Computed values

SevenNet-l3i5 (machine-learned potential) predicts that Sc2S3 (space group Fddd) (+1.6% uniaxial strain along [001], other dimensions held) has a strain energy E_s of 1.875 meV atom⁻¹ and a σ (uniaxial, tension positive) of 1.722 GPa. TM gives Hg2SiTe4 (space group Aem2) (remark: doubtful: it includes the strain energy of another functional's geometry) an E_f of -0.03 eV atom⁻¹. HSE06+D3(BJ) predicts that CH3SiNO (space group Pnma) has a volume per atom of 12.6 Å³ per atom. HSE06+D3 gives C4H12Br4FeN (space group F-43m) a net magnetic moment μ of 0.23 μ_B/atom. PET-MAD-S 1.6 (machine-learned potential) gives CaTcF6 (space group R-3) a volume per atom of 18.3 Å³ per atom. PBEsol predicts that Sc2HfZr3Al6 (space group C2) (remark: doubtful: it relaxed to a cell whose proportions differ from the given one's by over 8%) has a D(E) averaged from about 0.4 eV below to about 0.4 eV above E_F of 0.763 states/eV per atom and an energy relative to the Imm2 ordering with 33% unlike pairs of -2.890 meV atom⁻¹. rSCAN predicts that WMoIrCu (space group Pmm2) (at 20 GPa) has a D(E) averaged from about 0.2 eV below to about 0.2 eV above E_F of 0.608 states/eV per atom and an avg. Fermi velocity v_F of 4.493 10⁵ m/s. revTPSS gives quadruple perovskite SrCu3Sn4O12 a largest atomic spin magnetic moment of 0.619 μ_B. r2SCAN gives UNi2B2C (space group I4/mmm) a D(E) averaged from about 0.4 eV below to about 0.4 eV above E_F of 0.797 states/eV per atom and a largest atomic spin magnetic moment of 1.960 μ_B. r2SCAN+rVV10 gives Ga2B2N3As (space group Imm2) (on the lattice of Al2B2N3As) (remark: doubtful) an average electron effective mass of 0.90 mₑ. PET-OMAD-S (machine-learned potential) gives Ta2Ti3Si4 (space group P21/c) (remark: without LO-TO splitting) a highest phonon wavenumber at q = 0 (without LO–TO splitting) of 494 cm⁻¹. N12 gives HgZn3S3Te (space group R3m) a volume per atom of 22.7 Å³ per atom. r2SCAN predicts that La4PtSe3 (space group Cmmm) (+1% uniaxial strain along [010]) has a first-shell Se bond distance (max.) of 3.155 Å and a mean transverse normal strain of -0.179 %. r2SCAN gives WPbO4 (space group P213) an E_f of -2.05 eV atom⁻¹. In experiments on WPbO4 (tetragonal, I41/a), the formation enthalpy is -1121.3 kJ/mol, or -1.9369 eV/atom (298 K). r2SCAN gives Cs2NbBr6 (space group C2/m) (on the lattice of Tl2NbBr6) a D(E) averaged from about 0.2 eV below to about 0.2 eV above E_F of 1.067 states/eV per atom. r2SCAN+D3(BJ) gives VMo2S4Te2 (space group P3m1) a crystal density of 5.605 g/cm³, a mean nearest-neighbor separation of 2.502 Å, an a of 3.286 Å, a unit-cell parameter c of 19.84 Å and a V-site bond length averaged over the 6 nearest neighbours of 2.387 Å. r2SCAN predicts that PbGeAs2O8 (space group C2/m) has a crystal density of 5.784 g/cm³, a mean nearest-neighbor separation of 1.780 Å, an a of 8.016 Å, a length of lattice vector b of 5.356 Å, a unit-cell parameter c of 7.474 Å and an angle between the a and c axes of the conventional cell of 93.90 °. HSE06 predicts that ScOF (space group R-3m) has a volume per atom of 10.8 Å³ per atom. Measurements on ScOF (P21/c) find a volume of 11.46 Å³/atom (diffraction). vdW-DF2 gives C2H7N3Se2 (space group P-1) an average electron effective mass of 1.40 mₑ. WC gives CaPt2GaPb (space group P4/nmm) a theoretical energy gap of 0.00 eV. r2SCAN gives K2Cd2STeSe (space group Cm) (+0.75% biaxial strain in the (001) plane) a volume per atom of 32.0 Å³ per atom. r2SCAN predicts that Pt3Ir2Al (space group Cmmm) (remark: without LO-TO splitting) has a highest phonon wavenumber at q = 0 (without LO–TO splitting) of 303 cm⁻¹. r2SCAN gives NbAlW2Ru4Co8 (space group I4mm) a volume per atom of 12.3 Å³ per atom. PBEsol+DMFT predicts that YRu (space group Pm-3m) has a largest long-lived d-shell local moment in the paramagnetic state of 0.096 μ_B, a largest unscreened (instantaneous) d-shell local moment of 1.438 μ_B and a quasiparticle mass enhancement of 1.124. PBEsol predicts that CaZn3In (space group I4mm) (+1% biaxial strain in the (100) plane) has a volume per atom of 20.3 Å³ per atom. PBEsol predicts that Hf3RuRh2 (space group P4/mmm) has a volume per atom of 16.7 Å³ per atom. r2SCAN gives Fe10CoPd (space group C2/m) a shortest Fe–neighbor distance in the first coordination shell of 2.440 Å and a first-shell Fe bond distance (max.) of 2.976 Å. RPA@r2SCAN gives HfZrRh4 (space group F-43m) an E_f of -0.58 eV atom⁻¹. PBEsol predicts that VAlF5 (space group Immm) has a net magnetic moment μ of 0.43 μ_B/atom. r2SCAN50 gives Cs2KTbCl6 (space group Fm-3m) a net magnetic moment μ of 0.60 μ_B/atom. PBEsol gives Cu3Al2Sn (space group Amm2) (on the lattice of Cu3In2Sn) a D(E) averaged from about 0.2 eV below to about 0.2 eV above E_F of 0.375 states/eV per atom. PBEsol predicts that IrRu3 (space group C2/m) has an E_f of 0.03 eV atom⁻¹.